Computed values

| Crystal | Symmetry | Functional | Volume [Å³ per atom] | experiment |
|---|---|---|---|---|
| A15 Mo3Si | Pm-3n | r2SCAN | 14.6 | volume 14.58 Å³/atom (diffraction) |
| In2AlN2Sb | P3m1 | PET-MAD-S 1.6 (machine-learned potential) | 18.5 | - |